First-principles data

DFT-PBEsol run on half-Heusler MgCuSb (F-43m), +3% biaxial strain in the (001) plane (remark: without LO-TO splitting) finished: highest phonon wavenumber at q = 0 (without LO–TO splitting) = 233 cm^-1
DFT-HSE06 run on Ti-Ta-Mo compound TiTaMo4 (Cmmm) finished: calculated energy band gap = 0.00 eV
DFT-PBEsol run on calcium vanadium nitride Ca3VN3 (Cmcm) finished: average volume per atom = 15.5 Å^3/atom [observed: volume = 16.04 Å³/atom (diffraction)]
HSEsol run on HfNi2Ru4Zn (Amm2), -2.25% biaxial strain in the (001) plane finished: calculated energy band gap = 0.00 eV
DFT-r2SCAN run on Hf3TiP4 (P2/c) finished: minimum distance from Ti to any other atom = 2.542 Å
HISS run on Pt-Ir-Al compound PtIr3Al4 (Im-3m) (remark: doubtful: the cell is unstable against strain in DFT) finished: second-order elastic constant C11 = 237.6 GPa, second-order elastic constant C12 = 260.5 GPa, second-order elastic constant C44 = 138.9 GPa
DFT-HSE06 run on Gd-Pd-Ga compound GdPd2Ga3 (P6/mmm) finished: density of states within about 0.2 eV of the Fermi energy = 0.322 states/eV per atom, spin polarisation in the vicinity of the Fermi level = -1.64 %, maximum spin magnetic moment on a single atom = 7.123 μ_B
EAM (force field) run on Fe-Al compound Fe5Al6 (Immm) finished: average volume per atom = 14.7 Å^3/atom
DFT-PBEsol run on ZrSiTe, sheet, +3% uniaxial strain along a shortest lattice vector (remark: doubtful) finished: E(ε) − E(0) = 10.04 meV/atom
DFT-r2SCAN run on YbLa2O4I (P4/mmm) finished: bulk modulus = 56 GPa
rVV10 run on C8H18N2Te4 (C2/m), external pressure of 2 GPa (remark: without LO-TO splitting) finished: highest phonon wavenumber at q = 0 (without LO–TO splitting) = 3050 cm^-1
DFT-PBEsol run on Y-Cu-Al-Ga compound YCu2AlGa (I4mm), external pressure of 15 GPa finished: cell parameter a = 3.964 Å, c = 9.519 Å, D_calc = 6.942 g cm⁻³, average nearest-neighbour interatomic distance = 2.459 Å, minimum first-shell distance around Y = 3.031 Å, longest Y bond length in the first coordination shell = 3.109 Å
MACE-MPA-0 (machine-learned potential) run on Ta-W-Ru-Ni compound TaWRuNi5 (Amm2) finished: bulk modulus = 222 GPa
DFT-HSE06 run on cobalt germanide Co3Ge (Fm-3m) (remark: doubtful: it includes the strain energy of another functional's geometry) finished: formation energy = -0.12 eV per atom
DFT-r2SCAN run on yttrium germanide Y5Ge3 (P63/mcm), external pressure of 1.5 GPa finished: cell parameter a = 8.448 Å, c = 6.381 Å, D_calc = 5.577 g cm⁻³, average nearest-neighbour interatomic distance = 2.940 Å, minimum first-shell distance around Ge = 2.903 Å, longest Ge bond length in the first coordination shell = 3.666 Å [observed: Y5Ge3 (D8_8 (Mn5Si3 type), P63/mcm) at ambient pressure: a = 8.471, c = 6.35 Å (powder x-ray diffraction); Y5Ge3 (Mn5Si3 type, P63/mcm) at ambient pressure: density = 5.57 g/cm³ (X-ray diffraction)]
DFT-r2SCAN run on niobium selenide Nb2Se3 (P21/m), [001]–[010] shear strain: +1.5% finished: average nearest-neighbour interatomic distance = 2.575 Å, minimum first-shell distance around Se = 2.515 Å, longest Se bond length in the first coordination shell = 3.033 Å
PET-OMAD-S (machine-learned potential) run on B2 CoGa (Pm-3m), +3.6% [001] uniaxial strain, lateral dimensions fixed finished: E(ε) − E(0) = 8.479 meV/atom, axial stress under uniaxial loading (tensile positive) = 6.153 GPa
DFT-r2SCAN run on Hf-Ta-Mn compound HfTa2Mn3 (I4/mmm), I4/mmm ordering, 56% unlike pairs (remark: doubtful: the cells may be in different spin or electronic states, so their differences needn't come from the stated change) finished: net spin moment = 0.07 μB/atom
WC run on indium niobium vanadium oxide In2NbVO8 (P2), using the In2TaNbO8 cell parameters finished: conduction-band effective mass = 2.10 m₀
DFT-PBEsol run on lanthanum yttrium aluminum oxide LaYAl2O6 (P-3m1) finished: conduction-band effective mass = 0.40 m₀
HSE06+D3 run on GeSSe (Ima2), using the SiSSe cell parameters finished: conduction-band effective mass = 0.72 m₀
CHGNet 0.3.0 (machine-learned potential) run on KGaGeO4 (I-4), -2% uniaxial strain along [110] finished: E(ε) − E(0) = 0.940 meV/atom, axial stress under uniaxial loading (tensile positive) = -0.875 GPa
TASK run on vanadium monoxide (VO) (P-62m), using the TiO cell parameters (remark: doubtful) finished: net spin moment = 0.32 μB/atom
r2SCAN+D3(BJ) run on Sn2Pt3S5Se5 (P3m1) finished: average volume per atom = 21.8 Å^3/atom
PET-MAD-S 1.6 (machine-learned potential) run on Sb2AsTe (C2/m), P2/m order with 50% unlike pairs (remark: doubtful: a label or description may not fit the structure that was computed) finished: energy relative to the R-3m ordering = -0.301 meV/atom
DFT-PBEsol run on ordered Sn0.125Ge0.25Si0.625 (Pmm2) finished: formation energy = 0.07 eV per atom
HSE06+D3 run on carbon disulfide (CS2) (P42/mnm), external pressure of 2 GPa finished: average volume per atom = 23.4 Å^3/atom
TM run on Ag2Cu7Sn3 (P3m1) (remark: doubtful: it includes the strain energy of another functional's geometry) finished: formation energy = 0.04 eV per atom
DFT-PBEsol run on platinum nickel aluminum silicide Pt4NiAl2Si3 (Amm2) finished: calculated energy band gap = 0.00 eV
DFT-r2SCAN run on molybdenum vanadium oxide Mo3VO8 (Pmm2) (remark: doubtful: it includes the strain energy of another functional's geometry) finished: formation energy = -1.99 eV per atom
DFT-r2SCAN run on tantalum iron phosphide Ta4FeP (P4/mcc) finished: density of states within about 0.4 eV of the Fermi energy = 0.734 states/eV per atom
HISS run on Mo-Zn compound Mo3Zn (Pm-3n) finished: average volume per atom = 14.7 Å^3/atom